formula  symmetry  case  functional  remark  result  experimental value
PbGeO4  Cmmm  -  SevenNet-0+D3(BJ) (machine-learned potential)  -  wavenumber of the lowest-lying optical phonon at the Brillouin zone centre (negative if imaginary) 96.65 1/cm  -
MgZnSe2  R-3m, rhombohedral  -  GGA-PBE  doubtful  hole effective mass m_h* harmonically averaged over directions 0.567 m_0  -
CdZn4Te5  I-4m2, tetragonal  at a pressure of 4 GPa  PBE+D4  -  average volume per atom 28 Å3/atom  -
Li2CuSb  F-43m  +2% biaxial strain in the (001) plane  GW (G₀W₀@LDA)  -  calculated smallest valence-to-conduction band gap at the same k-point 1.367 eV  -
HFeS2  Cmcm, orthorhombic  at a pressure of 3 GPa  GGA-PBEsol  doubtful  a-axis length 3.302 angstrom; b-axis lattice constant 14.56 angstrom; c-axis length 4.335 angstrom; crystal density 3.856 g/cm3; average nearest-neighbor distance 1.902 angstrom; smallest first-neighbour distance of hydrogen 1.610 angstrom  -
YAlN2  I41/amd, tetragonal  -  RPBE  doubtful: it includes the strain energy of another functional's geometry  ΔE_f -1.0 eV atom⁻¹  -
rock-salt TiN  Fm-3m  -  MACE-MPA-0 (machine-learned potential)  without LO-TO splitting  highest optical phonon frequency at Γ 448 1/cm  -
CaH4MgO4  -  sheet  HSE03  -  E_vac − E_CBM 1.2 eV  -
W2SeTe3  P-6m2  P3m1 order with 15% unlike pairs  r²SCAN+rVV10  -  hole effective mass m_h* harmonically averaged over directions 0.586 m_0; energy measured from that of the P3m1 ordering with an unlike-pair fraction of 20% 2.151 meV/atom  -
Y3In5N8  Cmm2, orthorhombic  under biaxial strain of +2.4% in the (001) plane, other dimensions fixed  DFT-LDA  -  average nearest-neighbor distance 2.335 angstrom; smallest first-neighbour distance of nitrogen 2.275 angstrom; longest N–neighbour distance in the first coordination sphere 2.478 angstrom  -
rocksalt PbS  -  -  GW (G₀W₀@PBE)  -  calculated energy band gap 0.8 eV  band gap 0.41 eV (bulk)
Ti3WSi8  Amm2, orthorhombic  -  SevenNet-0 (machine-learned potential)  -  average volume per atom 14 Å3/atom  -
WTi3C4  R-3m, rhombohedral  +2% biaxial strain parallel to (0001)  GGA-PBEsol  -  a-axis length 3.100 angstrom; c-axis length 29.55 angstrom; crystal density 7.604 g/cm3; average nearest-neighbor distance 2.168 angstrom; smallest first-neighbour distance of carbon 2.163 angstrom; longest C–neighbour distance in the first coordination sphere 2.182 angstrom  -
CdHg2Zn2Te5  Imm2, orthorhombic  -  GGA-PBEsol  -  average volume per atom 32 Å3/atom  -
Ca2Sc2CAs2  P-6m2, hexagonal  uniaxial strain ∥ [0001]: +2.4%  PET-MAD-S 1.6 (machine-learned potential)  -  strain energy per atom 4.668 meV/atom; uniaxial stress (tension positive) 2.540 GPa  -
BaCaHfZrO6  Pmmm, orthorhombic  -  GGA-PBE  doubtful  hole effective mass m_h* harmonically averaged over directions 1.268 m_0  -
GaAlN2  P4/mmm, tetragonal  -1.6% biaxial strain parallel to (001)  GGA-PBEsol  without LO-TO splitting  highest optical phonon frequency at Γ 625 1/cm  -
ZnO  R-3m, rhombohedral  in the NiO lattice  GGA-PBE  -  VRH shear modulus G 88.14 GPa; VRH-averaged elastic modulus E 237.5 GPa; C11 375.0 GPa; C13 204.6 GPa; C33 365.0 GPa; C44 92.60 GPa  unstrained ZnO (P63mc): Young's modulus 123.5 GPa (ceramic, pore-free); unstrained ZnO (hexagonal, P63mc): shear modulus 45 GPa (polycrystal, 293 K)
berthierite (FeSb2S4)  Pnma, orthorhombic  -2.4% biaxial strain parallel to (001)  PET-OMAD-S (machine-learned potential)  -  average volume per atom 19 Å3/atom  unstrained FeSb2S4 (Pnma): volume 21.77 Å³/atom (diffraction)
BaTiS3  R3m, rhombohedral  -  SCAN  without LO-TO splitting  highest optical phonon frequency at Γ 327 1/cm  BaTiS3 (hexagonal room-temperature phase, P63cm): highest zone-centre phonon 385 cm⁻¹ (300 K, polarized Raman)
Fe3Co2Ni  Cmmm, orthorhombic  +3% biaxial strain parallel to (001)  WC  -  density of states N(E) averaged over approximately E_F ± 0.2 eV 1.124 states/eV per atom; spin polarisation in the vicinity of the Fermi level -72.75 %; maximum spin magnetic moment on a single atom 2.848 Bohr magnetons  -
Ta2NbN3  P-6  -  PW91  doubtful: it includes the strain energy of another functional's geometry  ΔE_f -1.2 eV atom⁻¹  -
Ga6AsSb5  Cm, monoclinic  -  rSCAN  doubtful: the gap is so narrow that the bands may be crossed or inverted  calculated energy band gap 0.1 eV  -
Ca2VN3  C2/c  at 2 GPa  B3LYP  -  calculated energy band gap 3.2 eV  -